DFT results

r²SCAN+rVV10 predicts that NaInSe2 (R-3m) has a formation energy from the elements of -1.01 eV per atom.
B3LYP gives type-I clathrate Au3Ba4Ge20 an average volume per atom of 25.1 Å³ per atom. Measurements on Au3Ba4Ge20 (Pm-3n) find a volume of 23.32 Å³/atom (diffraction).